Calculated properties

Formula; Symmetry; Case; Theory; Remark; Result; experiment
NaY3Se4; Cmmm, No. 65; -; r²SCAN; -; "shear modulus 41 GPa; Young's modulus 102 GPa"; -
Ge2W2Mo3N4Te6S2; P3; -; HSE; -; net moment 0.00 μB/atom; -
YB2C2; P4/mbm; -; phonons alone in PBEsol, at 300 K; -; mean free path of electrons at 300 K 11.2 nm; -
LiTi2Ru; Fm-3m; -; r²SCAN; -; "density 5.74 g/cm³; energy above competing phases 150 meV/atom; states at Fermi level 0.76 per eV per atom"; -
ZnBeSe2; I-42d, No. 122; -; r2SCAN+rVV10; -; energy of formation -0.88 eV/atom; -
Sc3Ge2Se3; I4/mmm, No. 139; -; r²SCAN; -; "shear modulus 53 GPa; Young's modulus 131 GPa"; -
SrThAs2; R-3m, No. 166; -; DD-RSH-CAM with spin-orbit coupling; -; calculated excess of the least direct gap over the band gap by DD-RSH-CAM 0.41 eV; -
Ag2PdO2; Immm, No. 71; temperature: 300, bands: hse06, carriers: electrons, doping: 19; strained cells' levels (r2SCAN, without spin-orbit coupling); -; electrons' deformation potential 3.9 eV; -
ThOs4As10P2; C2/m, No. 12; -; GGA-PBEsol; -; "shear modulus 103 GPa; Young's modulus 254 GPa"; -
ReB2-type tungsten diboride(10-10); -; -; r²SCAN; -; work function 4.35 eV; -
LuGG garnet(110); -; -; r2SCAN+rVV10; -; ionization energy 5.95 eV; -
ZrBr2; P63/mmc; temperature: 600, bands: hse06, carriers: electrons, doping: 19; AMSET without the carriers' screening of phonons (r2SCAN's bands fitted to HSE06's, with spin-orbit coupling); -; "mobility of electrons at 600 K by AMSET 118 cm²/(V s); mobility of electrons at 600 K by AMSET along the second-best axis 117 cm²/(V s); share of polar phonons in the pure crystal's scattering of electrons at 600 K 46 %; rate at which polar phonons scatter electrons in the pure crystal at 600 K 9.8 per ps; mobility with 10¹⁹ electrons per cm³ at 600 K by AMSET 52 cm²/(V s); conductivity with 10¹⁹ electrons per cm³ at 600 K by AMSET 83 S/cm"; -
Ge4O3Se5; P2, No. 3; gap: HSE06, wavelength: 193, period: 100, width: 30, height: 150; an index that was given by hand; with an index that was given by hand; "wire-grid extinction ratio at 193 nm 62.4 dB; wire-grid transmittance at 193 nm 28 %; film's refractive index n at 193 nm 2.22; film's extinction coefficient k at 193 nm 1.17"; -
MgAs2O6; P-31m; temperature: 300; r²SCAN; -; lattice thermal conductivity along c at 300 K by the Boltzmann equation in r2SCAN 9.38 W/(m K); -
Er5Hg2Te2; Cmce, No. 64; -; r²SCAN; -; "ratio of the second-greatest to the greatest of the three principal plasma energies 0.98; share of sunlight that a flat surface absorbs 53 %; transmittance of daylight through a film 10 nm thick 38 %; plasmonic quality −ε1/ε2 at 250 nm 0.00; reflectance at 250 nm 38 %; contrast of the reflectance between polarisations at 250 nm 11 points"; -
Nb5Se4(210); I4/m, No. 87; -; r²SCAN; perhaps lowered by a distortion; surface energy 0.70 J/m2; -
Rh2Sb; Fm-3m, No. 225; spin-orbit: if heavy; Ziman's formula (on r2SCAN's electron-phonon coupling, with PBEsol's spin-orbit correction); -; rise of the phonon-limited resistivity with temperature at 300 K in r2SCAN, with any correction for spin-orbit coupling 0.354 % per K; -
Cd2ZnBe7Te10; P-4m2; -; HSE; -; calculated band gap 2.31 eV; -
tantalum disilicide; Fddd, No. 70; -; r²SCAN; -; "spin polarisation of the current, negative for the minority spin 0.00 %; lowest plasma frequency of any direction 3.18 eV; highest plasma frequency of any direction 4.75 eV; resistivity times mean free path 20.9 10⁻¹⁶ Ω m²; resistivity times mean free path, along the best axis 16.1 10⁻¹⁶ Ω m²; resistivity times mean free path, along the worst axis 29.1 10⁻¹⁶ Ω m²"; -
Pd5Ag3Au4; P-4m2, No. 115; spin-orbit: if heavy; the Boltzmann equation for a metal (r2SCAN, scaled by Ziman's formula, with PBEsol's spin-orbit correction); -; phonon-limited resistivity at 77 K by Ziman's formula in r2SCAN, with any correction for spin-orbit coupling 0.77 μΩ cm; -
Ba4PbBi2SnO12; P4/m, No. 83; -; r²SCAN; -; "density 7.83 g/cm³; energy above competing phases 7 meV/atom; cohesive energy 4.73 eV/atom"; -
LiLuPt3Be13; P3m1, No. 156; -; HSE; -; calculated least direct gap 0.93 eV; -
BaMn2As2; I4/mmm; -; r²SCAN; -; volume 23.4 Å³/atom; -
Bi8SiF6; P422, No. 89; wavelength: 193; HSE06 with independent particles, at long wavelengths; -; "long-wave refractive index by independent particles on HSE06's bands 3.22; long-wave birefringence by independent particles on HSE06's bands 0.603"; -
Be2ThB2O7; Pmn2_1, No. 31; -; r2SCAN+rVV10; -; "shear modulus 118 GPa; Young's modulus 294 GPa"; -
FeCoB; P4/mbm, No. 127; -; r²SCAN; -; "density 7.84 g/cm³; cohesive energy 5.40 eV/atom; states at Fermi level 0.68 per eV per atom"; -
NbZn2Ga; P4/mmm, No. 123; spin-orbit: if heavy; r²SCAN; -; "phonon-limited resistivity at 300 K along the best direction in r2SCAN, with any correction for spin-orbit coupling 6.87 μΩ cm; ratio of the highest to the lowest resistivity by direction in r2SCAN, with any correction for spin-orbit coupling 1.10; phonon-limited resistivity at 77 K by Ziman's formula in r2SCAN, with any correction for spin-orbit coupling 0.88 μΩ cm; rise of the phonon-limited resistivity with temperature at 300 K in r2SCAN, with any correction for spin-orbit coupling 0.374 % per K; Drude lifetime of the electrons at 300 K in r2SCAN, with any correction for spin-orbit coupling 27.5 fs; plasma energy in r2SCAN, with any correction for spin-orbit coupling 5.01 eV"; -
BaMgSnBi; I4/mmm, No. 139; -; r2SCAN+rVV10; -; "shear modulus 22 GPa; Young's modulus 55 GPa"; -
BaMgF4; Cmc21; -; r²SCAN; -; calculated band gap 8.00 eV; optical gap 9.5 eV (absorption onset from transmission and excitation spectra)
LuVIr2Sb2; I-42d; temperature: 300; r²SCAN; -; lattice thermal conductivity along c at 300 K by the Boltzmann equation in r2SCAN 5.80 W/(m K); -
Ti3CrC4; P6_3/mmc, No. 194; -; r²SCAN; -; "largest atomic moment 0.73 μB; magnetisation 0.00 T; size of the spin polarisation at Fermi level 0.00 %; lead of parallel spins over the best other order -20.7 meV per magnetic atom"; -
LiGaB2O5; Ima2; -; TASK; -; calculated excess of the least direct gap over the band gap in TASK 0.03 eV; -